DFT results

formula	symmetry	system	experiment	method	calculated direct band gap [eV]
Ba4Ru3O10	Cmce	-	-	MS2	0.21
orthorhombic silver sulphate	-	-	-	r2SCAN0	4.40
cotunnite-type stannous chloride	-	-	band gap 3.9 eV	HSE06+D3	4.17
iron aluminate spinel	-	-	-	RPBE	0.09
zinc-blende CuCl	F-43m	on the r2SCAN structure	band gap 3.42 eV (single crystal, direct)	PBE0	3.12
2MC-Sb5O7I	-	-	optical gap 3.3 eV (2MC, single crystal, 298 K, optical absorption edge)	HSE06, corrected for spin-orbit coupling	3.49
Na2SrGeS4	R3c	-	band gap 3.8 eV (powder, optical absorption edge)	r2SCAN0	4.91
Pb2V2O5(SeO3)2	P-1	single point on the r2SCAN geometry	-	CAM-B3LYP	6.73
Li2In2SiSe6	Cc	r2SCAN+rVV10 optimized structure	band gap 2.54 eV (powder)	HISS	2.82
K2ZnSn2Se6	P4/ncc	-	-	PBE0	3.33
Bi2Mo2O9	P21/c	-	optical gap 2.7 eV (direct transition assumed, diffuse reflectance Tauc plot)	r2SCAN0	4.94
AuTeI	P21/c	-	optical gap 0.9 eV (approximate value, spectral reflectance)	PBE0	2.29